DFT results

r2SCAN run on NaBa2Sr2SiS4 [I-4] finished: density = 3.56 g/cm³, energy above competing phases = 50 meV/atom, cohesive energy = 4.45 eV/atom
r2SCAN run on Sr3Mg8Rh4 [Fm-3m] finished: volume = 21.2 Å³ per atom
r2SCAN run on KNaY2Zr2O8 [P-42_1m] finished: volume = 14.8 Å³ per atom
HSE06 run on NaCdInI3Br [Pnma] finished: theoretical band gap = 2.69 eV
r2SCAN+rVV10 run on Li6AcSb3 [Immm] finished: volume = 24.6 Å³ per atom
r2SCAN run on InIrO4 [P2_1/c] finished: density = 8.74 g/cm³, energy above competing phases = 24 meV/atom, cohesive energy = 4.70 eV/atom, states at Fermi level = 0.16 per eV per atom
r2SCAN run on MgMoB4 [Pbam] finished: magnetic moment = 0.00 μB per atom
HSEsol run on BaZn3O4 [P2_1/m] finished: volume = 15.1 Å³ per atom
a hybrid's calculation of manganese's light (HSE06 ΔSCF on r2SCAN+U's structure, scaled to measurement) run on Ca2HfO4 [Pbam], ion: Mn2+ finished: energy of Mn²⁺'s emission = 1.6 eV
r2SCAN run on CsPd4As2 [R-3m] finished: volume = 21.9 Å³ per atom
r2SCAN run on IrPd6Pt18Cu7 [R32] finished: magnetic moment = 0.00 μB per atom
r2SCAN run on Hf3NiPdPtAlSnSb [Cm] finished: volume = 19.9 Å³ per atom
DD-r2SCANH with spin-orbit coupling run on SrCu2O2 [I4_1/amd] finished: excess of the least direct gap over the band gap by DD-r2SCANH = 0.00 eV
r2SCAN run on Mn3Ir7Si6 [R-3m] finished: formation energy = -0.49 eV per atom
vdW-DF3-opt2 run on K2Mo3S13 [P31m] finished: formation energy = -0.62 eV per atom
r2SCAN run on KLaMgWO6 [Pc] finished: formation energy = -2.88 eV per atom
r2SCAN run on Hf6Ge5 [Ibam] finished: formation energy = -0.70 eV per atom
r2SCAN run on Ce8BiTh3O24 [P3m1] finished: density = 8.05 g/cm³, energy above competing phases = 34 meV/atom
r2SCAN run on Zr5Ge4 [Pnma] finished: magnetic moment = 0.00 μB per atom
HSE06 run on SmNiO3 [R-3] finished: density = 7.94 g/cm³, energy above competing phases = 36 meV/atom
r2SCAN+rVV10 run on LiSr3AlSb2Se2 [P21/c] finished: volume = 28.9 Å³ per atom
r2SCAN+rVV10 run on Rh5InAs2 [Pbam] finished: magnetic moment = 0.00 μB per atom
HSE06 run on Mn2TiO5 [C2/c] finished: theoretical least direct gap = 2.48 eV, density = 4.68 g/cm³, energy above competing phases = 80 meV/atom
r2SCAN run on Ni3Ga2Ge [P6/mmm] finished: shear modulus = 69 GPa, Young's modulus = 180 GPa
r2SCAN+U+rVV10 run on Cu17Al16Si4O42 [Cm] finished: formation energy = -2.40 eV per atom
r2SCAN run on ZrNiAs [Pnma] finished: density = 8.13 g/cm³, energy above competing phases = 2 meV/atom, cohesive energy = 5.36 eV/atom, states at Fermi level = 0.44 per eV per atom
r2SCAN+rVV10 run on LaPtCd2 [Cmcm] finished: density = 10.12 g/cm³, energy above competing phases = -26 meV/atom, cohesive energy = 4.00 eV/atom, states at Fermi level = 0.37 per eV per atom
DD-RSH-CAM run on BN [P6_3/mmc] finished: theoretical band gap = 6.18 eV; vs experiment: band gap = 6.1 eV (h-BN)
r2SCAN run on Sc2TiTa2Si4 [Pnma] finished: density = 6.84 g/cm³, energy above competing phases = 19 meV/atom, cohesive energy = 6.08 eV/atom, states at Fermi level = 0.48 per eV per atom
HSE06+D3 run on SiAsSe [Pnna] finished: formation energy = -0.28 eV per atom
r2SCAN run on Ca4ScGa3O10 [P2_1/c], (001)-oriented surface finished: surface energy = 1.34 J/m²
r2SCAN run on TiWC2 [P6_3/mmc] finished: density = 10.50 g/cm³, energy above competing phases = 9 meV/atom, cohesive energy = 7.57 eV/atom, states at Fermi level = 0.09 per eV per atom